vdW-DF2 run on BiSb3As4Se4 (Cm) finished: volume per atom = 32 Å^3/atom
HSE03 run on intermetallic Sc2W (I4/mmm) finished: volume per atom = 21 Å^3/atom
SevenNet-0 (machine-learned potential) run on Zr2Ga3 (Cmcm) finished: volume per atom = 19 Å^3/atom [experiment: Zr2Ga3 (Fdd2): volume = 17.85 Å³/atom (diffraction)]
LDA run on copper cobalt silicide (Cu3Co4Si) (I4/mmm) finished: volume per atom = 10 Å^3/atom
PBEsol run on intermetallic Mn3Fe4Co (P2/m) finished: volume per atom = 11 Å^3/atom
PBEsol run on lutetium nickel silicide (LuNi3Si2) (P6/mmm), (0001) biaxial strain, ε = +1% finished: volume per atom = 13 Å^3/atom
r2SCAN run on indium aluminum oxide (In3AlO) (Pm-3m) finished: volume per atom = 21 Å^3/atom
PET-OMAD-S (machine-learned potential) run on LiIn2Te3I (Cm) finished: volume per atom = 35 Å^3/atom
vdW-DF3-opt2 run on C3H5N3O8 (Cmc2_1), at a pressure of 8 GPa finished: volume per atom = 8 Å^3/atom [experiment: C3H5N3O8 (Cmc21) at ambient pressure: volume = 10.48 Å³/atom (293 K, diffraction)]
GFN1-xTB (tight binding) run on ordered Zr0.2Ti0.8Se2 (P-3m1), at a pressure of 2 GPa (remark: doubtful: it relaxed to a cell whose proportions differ from the given one's by over 8%) finished: volume per atom = 19 Å^3/atom
PET-OMat-S (machine-learned potential) run on intermetallic TaTiIr10 (Pmmm), (001) biaxial strain, ε = -1% finished: volume per atom = 15 Å^3/atom
r2SCAN run on intermetallic FeRh2In (Pm-3m) finished: volume per atom = 15 Å^3/atom
vdW-DF-cx run on GeHfO3 (R3m) finished: volume per atom = 14 Å^3/atom
PET-MAD-S 1.6 (machine-learned potential) run on PbSnSeTe (Pmm2), (001) biaxial strain, ε = +2.4% finished: volume per atom = 32 Å^3/atom
r2SCAN run on Sr2FeMoO6 (I4/m) finished: volume per atom = 12 Å^3/atom [experiment: Sr2FeMoO6 (I4/mmm): volume = 12.28 Å³/atom (diffraction)]
MACE-MPA-0 (machine-learned potential) run on intermetallic VPd7 (Fm-3m) finished: volume per atom = 15 Å^3/atom